{"compound": "Ag2GeS3", "space_group": "P2_1/c", "system": "(001) face, 11.7 Å thick", "method": "LDA", "ionization potential [eV]": 5.61}
{"compound": "In2GaAl5As8", "space_group": "Pm", "system": "Zn substituting for Al (site 5 of 5), 1 in 10", "method": "r2SCAN", "substitution energy [eV]": 1.25}
{"compound": "L12 Pd3Sn", "space_group": "Pm-3m", "system": "Ni substituting for Pd, 1 in 24", "method": "LDA", "total spin moment per cell [μB]": 0.004, "highest spin magnetic moment among all atomic sites [μB]": 0.001}
{"compound": "mitrofanovite Pt3Te4", "method": "r2SCAN", "a-axis length [Å]": 4.009, "unit-cell edge length c [Å]": 36.90, "expt.": "a = 3.987, c = 35.361 Å (powder X-ray diffraction)"}
{"compound": "LaIrZn", "space_group": "Pnma", "system": "neutral La-on-Ir antisite, 24-site supercell", "method": "rev-vdW-DF2", "average DOS within approximately ±0.4 eV of the Fermi level [states/eV per atom]": 0.587}
{"compound": "Hf2Se3Te", "space_group": "P2/m", "method": "B3LYP", "theoretical widest DOS gap near the Fermi level EF [eV]": 0.379, "theoretical E_LUMO − E_HOMO [eV]": 0.379}
{"compound": "Mg3Cd5Se8", "space_group": "Pm", "system": "neutral Se vacancy (site 1 of 6), 32-atom supercell, referenced to the pure elements", "method": "WC", "remark": "doubtful: it includes the strain energy of another functional's geometry", "energy of formation [eV]": 2.91}
{"compound": "ThNiAl", "space_group": "P31m", "system": "Ge incorporated on the Al sublattice, sublattice concentration 1/9", "method": "PBEsol", "average DOS within approximately ±0.4 eV of the Fermi level [states/eV per atom]": 0.620}
{"compound": "DyNiSb2", "space_group": "P4/nmm", "method": "r2SCAN", "volume per atom [A^3/atom]": 22.5}
{"compound": "NaCoNi2O6", "space_group": "C2/m", "method": "HSE06", "heat of formation [eV per atom]": -1.14}
{"compound": "La2NiRuO6", "space_group": "P21/c", "system": "(010) surface, 5.6 Å film", "method": "HSE06", "remark": "doubtful: the run may have ended in a false, metastable or unconverged electronic or spin state", "highest spin magnetic moment among all atomic sites [μB]": 1.658}
{"compound": "LaNiIn", "space_group": "P31m", "system": "Co incorporated on the Ni sublattice (6-fold site), sublattice concentration 1/9", "method": "HSE06", "average DOS within approximately ±0.4 eV of the Fermi level [states/eV per atom]": 0.591}
{"compound": "Ti4IrCu", "space_group": "P4/mmm", "system": "(110) surface, 4.2 Å film", "method": "LDA", "remark": "doubtful: it includes the strain energy of another functional's geometry", "surface formation energy [J/m^2]": 2.45}
{"compound": "NiSi2", "space_group": "I4/mmm", "system": "Al incorporated on the Ni sublattice, -0.75% (001) epitaxial strain, dopant fraction 1/8", "method": "LDA", "average DOS within approximately ±0.4 eV of the Fermi level [states/eV per atom]": 0.302}
{"compound": "MgCu2GeO4", "space_group": "I-4", "method": "SevenNet-0 (machine-learned potential)", "volume per atom [A^3/atom]": 12.2}
{"compound": "BaVNiAs2", "space_group": "I-4m2", "method": "HSE06", "remark": "doubtful", "highest spin magnetic moment among all atomic sites [μB]": 1.835}
{"compound": "CaNi2In2", "space_group": "C2/m", "system": "(001) face, 9.7 Å thick", "method": "PBEsol", "work function Φ [eV]": 4.04}
{"compound": "Rb5AgO2S", "space_group": "P4/mmm", "method": "LAK", "remark": "doubtful: it includes the strain energy of another functional's geometry", "heat of formation [eV per atom]": -1.16}
{"compound": "VFe4S4", "space_group": "I4/m", "method": "MACE-MPA-0 (machine-learned potential)", "VRH shear modulus G [GPa]": 27.52, "polycrystalline Young's modulus (Hill) [GPa]": 69.45, "stiffness matrix element C11 [GPa]": 73.40, "stiffness matrix element C12 [GPa]": 51.24, "stiffness matrix element C13 [GPa]": 18.47, "stiffness matrix element C33 [GPa]": 114.8}
{"compound": "Sb2STe2", "space_group": "P-1", "system": "neutral S-on-Sb antisite (next to 2 S and 4 Te), 30-site supercell", "method": "MS0", "theoretical widest DOS gap near the Fermi level EF [eV]": 0.282, "theoretical E_LUMO − E_HOMO [eV]": 0.000}
{"compound": "HfZr2Ru3Co3Al3", "space_group": "Imm2", "method": "r2SCAN", "VRH shear modulus G [GPa]": 111.4, "polycrystalline Young's modulus (Hill) [GPa]": 281.1, "mixing energy relative to HfRuCoAl and ZrRuCoAl in the F-43m structure [meV per atom]": 0.278, "Poisson's ratio (Voigt–Reuss–Hill average)": 0.261, "polycrystalline longitudinal sound velocity [km s⁻¹]": 6.249, "polycrystalline transverse sound velocity [km s⁻¹]": 3.552}
{"compound": "Hf2Zr5C7", "space_group": "R-3m", "system": "neutral Hf vacancy, 42-atom supercell, referenced to the pure elements", "method": "r2SCAN+SOC", "remark": "doubtful: it includes the strain energy of another functional's geometry", "energy of formation [eV]": 9.86}
{"compound": "Ba2Sr2Cu", "space_group": "P4/mmm", "system": "neutral Sr interstitial, 30-atom supercell, referenced to the pure elements", "method": "WC", "remark": "doubtful: the cell, or its vacuum, may be too small for this result", "energy of formation [eV]": -2.19}
{"compound": "ThOsSi3", "space_group": "I4mm", "system": "(100) surface, 6.3 Å film", "method": "PBEsol", "theoretical band gap [eV]": 0.00}